Simulation summary

DFT-r2SCAN run on Ir₅Bi in P4/nmm finished: atomic volume = 16.6 Å³ per atom
DFT-PBEsol run on AgNOF₄ in P2₁/c, compare: mixture finished: V_0 (PBEsol) = 14.60 Å³ per atom, formation energy calculated with the PBEsol functional = -0.864 eV per atom
DFT-PBEsol run on Sr3NiPd8 in R3m finished: atomic volume = 18.5 Å³ per atom
DFT-r2SCAN run on MnAl₃N₄ in P-4m2 finished: density = 3.72 g cm⁻³, energy above the convex hull of competing phases = 108 meV atom⁻¹, cohesion energy = 5.41 eV per atom, total density of states (TDOS) at E_F = 0.06 per eV per atom
DFT-PBEsol run on MnSi₂P₄ in Cm finished: density = 3.64 g cm⁻³, energy above the convex hull of competing phases = 82 meV atom⁻¹, total density of states (TDOS) at E_F = 0.35 per eV per atom
DD-RSH-CAM with spin-orbit coupling run on In₂Se₃ in R3m finished: theoretical energy gap = 1.66 eV; vs experimental value: band gap 1.25 eV (alpha (3R), rhombohedral layered, 300 K, scanning tunnelling spectroscopy)
DFT-r2SCAN run on BeO in F-43m finished: density = 3.04 g cm⁻³, cohesion energy = 6.29 eV per atom; vs experimental value: BeO (hexagonal, P63mc): cohesive energy 6.0403 eV per atom (0 K); BeO (α, P63mc): density 3.008 g/cm³ (99.5% BeO ceramic)
DFT-r2SCAN run on (100)-oriented LiGaSiSe₄ surface in I-4 finished: VBM depth below vacuum = 6.12 eV
DFT-r2SCAN run on Ag3In(PO4)2 in C2/m finished: total magnetic moment per atom = 0.00 μ_B/atom
r2SCAN+rVV10 run on CrBi3As in P-1 finished: largest site-resolved magnetic moment = 3.11 μB, saturation magnetic polarisation J_s = 0.10 T, absolute spin polarisation at the Fermi level = 40 %, min(E_non-FM) − E_FM = -37 meV per magnetic atom
r2SCAN+U+rVV10 run on BiGa₃O₆ in P2₁2₁2₁, non-spin-polarized finished: density = 7.79 g cm⁻³
DFT-r2SCAN run on FeRh₂Al₃ in P4/mmm finished: atomic volume = 12.9 Å³ per atom
r2SCAN+rVV10 run on ScAs3Se6 in P2/m finished: density = 5.06 g cm⁻³, energy above the convex hull of competing phases = 13 meV atom⁻¹, cohesion energy = 3.54 eV per atom
r2SCAN+rVV10 run on FeBSe₃ in P-1 finished: atomic volume = 24.8 Å³ per atom
r2SCAN+rVV10 run on CdAl₃Sb₅ in P-4 finished: density = 4.64 g cm⁻³, energy above the convex hull of competing phases = 48 meV atom⁻¹, cohesion energy = 3.08 eV per atom
DFT-r2SCAN run on Ba₃IrO₅ in I4/mmm finished: atomic volume = 20.0 Å³ per atom
r2SCAN+rVV10 run on NaCdBi in Pnma, (010) surface finished: work function φ = 3.72 eV
DFT-r2SCAN run on Ba2Sr3Si7 in P-62m finished: atomic volume = 26.6 Å³ per atom
r2SCAN+U run on V3(PO4)2 in C2/m finished: density = 4.25 g cm⁻³, energy above the convex hull of competing phases = 20 meV atom⁻¹
r2SCAN+rVV10 run on YCuAlP in P4/nmm finished: formation energy from the elements = -0.78 eV per atom
r2SCAN+U run on NiHf₂O₆ in P2₁2₁2 finished: formation energy from the elements = -2.74 eV per atom
DFT-PBEsol run on VNi₃P₃ in Pbam finished: atomic volume = 12.1 Å³ per atom
DFT-r2SCAN run on (01-13)-oriented BaSnGe surface in P-3m1 finished: surface energy = 0.60 J m-2
r2SCAN+rVV10 run on TbTiTaN4 in Pbca finished: atomic volume = 11.4 Å³ per atom
r2SCAN+U run on Ca₃Co₂O₅ in P2/m finished: atomic volume = 13.0 Å³ per atom
DFT-r2SCAN run on (331)-oriented Heusler ScPt₂Sn surface finished: surface energy = 1.08 J m-2
r2SCAN+DMFT at 600 K with a fixed double counting, paramagnetic run on V₂SnC MAX phase in P6₃/mmc, double counting: fixed, bands: r2scan, kelvin: 600 finished: charge gap of the paramagnetic DMFT solution = 0.0 eV, DMFT mass enhancement 1/Z = 1.24, linear specific-heat coefficient γ (DMFT, per f.u.) = 7.0 mJ/(mol K²), largest persistent on-site moment along one axis in the paramagnetic DMFT solution = 0.18 μB, largest equal-time local moment ⟨m_z²⟩^(1/2) from dynamical mean-field theory (DMFT) = 1.79 μB
DFT-r2SCAN run on TiNb₂Mn₄Al in P4/mmm finished: bulk modulus B_0 = 97 GPa
r2SCAN+rVV10 run on SbBSeS3 in P21/c finished: atomic volume = 25.5 Å³ per atom
DFT-HSE06 run on Ag₃(HSeO₄)(SeO₄) in P1 finished: theoretical smallest direct gap = 2.85 eV
r2SCAN+U run on MnVO₂ in R-3m finished: total magnetic moment per atom = 0.00 μ_B/atom
PBEsol+DMFT at 600 K with a fixed double counting run on NbMn₂C₂ in R-3m, double counting: fixed, bands: pbesol, kelvin: 600 finished: percentage of magnetic-ion-derived states at the poorer edge of the DMFT gap E_g, reported as 0 if E_g is zero or set by a wide band = 0.00 %